Computed values

compound, symmetry, case, measured, theory, calculated direct band gap [eV]
O6SnSr2Ti, "I4/m, tetragonal", -, -, hybrid DFT (HSE06), 4.473
cinnabar HgTe, -, -2.25% strain applied along the [1-100] axis, unstrained HgTe (F-43m): band gap 0.0 eV (300 K), DFT (LDA), 0.519
ordered MoTe1.5S0.5, -, freestanding sheet, -, HSE06@PBE, 1.530
AlAsInP, "Pmm2, orthorhombic", external pressure of 0.5 GPa, -, HSE06@PBE, 1.628
ordered GaP0.5As0.5, "Pmn21, orthorhombic", (001)-plane biaxial strain: +2%, "GaP0.5As0.5 (alloy, F-43m): smallest direct gap 2.04 eV (polycrystal, 1e+17 carriers per cm³, 300 K, electroreflectance)", HSE06@PBE, 1.660
GeMgO2, "C2/m, monoclinic", external pressure of 5 GPa, -, rev-vdW-DF2, 2.721
raspite (O4PbW), -, +1% strain applied along the [100] axis, "unstrained O4PbW (P21/c): optical gap 3.75 eV (6 K, exciton band from reflectance with Kramers-Kronig analysis)", DFT-PBEsol, 2.624
OP2Si2, "Cmc21, orthorhombic", (001)-plane biaxial strain: -1%, -, hybrid DFT (HSE06), 2.422